{"compound": "HfTi2VO8", "space_group": "P-1", "method": "AM05", "total magnetic moment per atom [μB/atom]": 0.1}
{"compound": "Mg9Zn2CdO12", "space_group": "C2/m", "method": "PBE0@PBE", "calculated band gap Eg [eV]": 5.1}
{"compound": "ZrSiGeO6", "space_group": "P2", "method": "HSE03", "calculated band gap Eg [eV]": 6.0}
{"compound": "TiTaSi2", "space_group": "No. 71", "system": "(100) face, 7.1-Å-thick slab", "method": "PBE", "remark": "doubtful: it includes the strain energy of another functional's geometry", "specific surface energy [J/m^2]": 1.9}
{"compound": "WSSe", "space_group": "P3m1", "system": "P substituting for S (site 3 of 4), 1 in 12", "method": "PBE+D3(BJ)", "ΔE_sub [eV]": 1.7}
{"compound": "CuPt-ordered InGaAs2", "space_group": "R3m", "system": "(11-20) surface, 8.3 Å film", "method": "PBEsol", "E_vac − E_CBM [eV]": 4.0}
{"compound": "ordered H2Cd0.5Zn0.5O2", "space_group": "No. 10", "system": "neutral point defect v(O) (3-fold site), 30-atom supercell", "method": "r2SCAN+D3(BJ)", "average outward relaxation of the first-neighbor shell around the defect [Å]": -0.904, "maximum host-atom displacement [Å]": 1.001}
{"compound": "ordered Hf0.5Zr0.5N", "space_group": "No. 123", "system": "(110) face, 6.8-Å-thick slab", "method": "PBE", "electronic DOS in a window of about ±0.2 eV centered on the Fermi energy [states/eV per atom]": 0.378}
{"compound": "W3Ru3Al2Si", "space_group": "P-6", "method": "PBEsol", "electronic DOS in a window of about ±0.4 eV centered on the Fermi energy [states/eV per atom]": 0.753}
{"compound": "1T'-molybdenum ditelluride", "system": "2D form, 2-layer slab", "lab value": "MoTe2 (1T', P21/m): optical gap = 0.06 eV (monolayer, mechanically exfoliated, approximate, FTIR absorption)", "method": "r2SCAN+rVV10", "calculated band gap Eg [eV]": 0.0}
{"compound": "t-hafnium oxide", "system": "(100) face, 9.0-Å-thick slab", "lab value": "HfO2 (phase not stated): electron affinity = 2.7 eV", "method": "vdW-DF-cx", "E_vac − E_CBM [eV]": 1.9}
{"compound": "InBNSb", "space_group": "No. 156", "system": "(11-20) face, 3.6-Å-thick slab", "method": "PBEsol", "calculated band gap Eg [eV]": 0.7}
{"compound": "YTaCl8", "space_group": "P2", "method": "LDA", "remark": "doubtful: it includes the strain energy of another functional's geometry", "E_form [eV atom⁻¹]": -1.8}
{"compound": "zinc-blende AlAs", "space_group": "F-43m", "lab value": "electronic permittivity = 8.16 (zincblende)", "method": "PBE", "orientationally averaged electronic relative permittivity εr,∞": 9.560}
{"compound": "Ta2NbSi6", "system": "film with its surfaces parallel to the (001) planes, ~13 Å thick ({0001} of the parent hexagonal lattice), outermost Ta replaced by W", "method": "PBE", "calculated band gap Eg [eV]": 0.0}
{"compound": "ordered Sn0.5Ge0.5S2", "space_group": "No. 88", "system": "2D form, 1L nanosheet", "method": "r²SCAN", "VBM depth below vacuum [eV]": 6.1}
{"compound": "Si5CGe4", "space_group": "No. 44", "system": "(100) face, 3.7-Å-thick slab", "method": "PBEsol0", "calculated band gap Eg [eV]": 1.7}
{"compound": "Ni2Cu3", "space_group": "No. 12", "system": "(001) face, 12.0-Å-thick slab", "method": "EAM (force field)", "specific surface energy [J/m^2]": 2.1}
{"compound": "Zr2TiNbN4", "space_group": "No. 12", "method": "PET-MAD-S 1.6 (machine-learned potential)", "V/N [A^3/atom]": 11}
{"compound": "ordered WS1.5Se0.5", "space_group": "No. 8", "system": "2D form, 1L nanosheet", "method": "PBEsol", "calculated band gap Eg [eV]": 1.8}
{"compound": "Ag2In3", "space_group": "No. 164", "system": "(0001) face, 5.8-Å-thick slab", "method": "PBEsol", "remark": "doubtful", "work function [eV]": 4.1}
{"compound": "silicon", "system": "neutral point defect v(Si), 54-atom supercell", "method": "PBEsol", "remark": "doubtful", "net spin magnetisation per cell [μ_B]": 0.250, "maximum local spin moment [μ_B]": 0.035}
{"compound": "Ni5Cu", "space_group": "No. 8", "method": "MACE-MPA-0 (machine-learned potential)", "V/N [A^3/atom]": 11}
{"compound": "Nb6AlGa", "space_group": "Pm-3", "method": "r²SCAN", "crystal density [g/cm3]": 7.869, "avg. NN distance rNN [Å]": 2.631, "a [Å]": 5.168, "average bond length from Al to its 12 closest atoms [Å]": 2.881, "average bond length from Ga to its 12 closest atoms [Å]": 2.898}
{"compound": "NbPS", "space_group": "No. 71", "system": "(001) face, 12.0-Å-thick slab", "lab value": "bulk NbPS (Immm): band gap = 0 eV (a metal, no gap)", "method": "LDA", "calculated band gap Eg [eV]": 0.0}
{"compound": "Ba2HfO4", "space_group": "No. 139", "system": "(001) face, 6.8-Å-thick slab", "method": "PBE", "VBM depth below vacuum [eV]": 3.6}
{"compound": "ordered Ta0.75Nb0.25C", "space_group": "No. 47", "method": "PBEsol", "electronic DOS in a window of about ±0.4 eV centered on the Fermi energy [states/eV per atom]": 0.321}
{"compound": "CuPt-ordered Al0.5Ga0.5As", "method": "GLLB-SC", "calculated band gap Eg [eV]": 1.2}
{"compound": "SnGe7", "space_group": "Cm", "system": "As substituting for Sn, 1 in 4", "method": "LDA", "ΔE_sub [eV]": 0.1}
{"compound": "ordered Zr0.5Ti0.5Te2", "system": "point defect Nb(Zr) in a sheet, 16.7% Nb-doped", "method": "PBEsol", "electronic DOS in a window of about ±0.4 eV centered on the Fermi energy [states/eV per atom]": 0.487}
{"compound": "chalcopyrite CuGaSe2", "space_group": "I-42d", "system": "(110) surface, 9.8 Å film", "method": "MACE-MPA-0 (machine-learned potential)", "specific surface energy [J/m^2]": 0.4}
{"compound": "AlBN2", "space_group": "No. 8", "system": "(010) face, 5.3-Å-thick slab", "method": "r²SCAN", "E_vac − E_CBM [eV]": 2.8}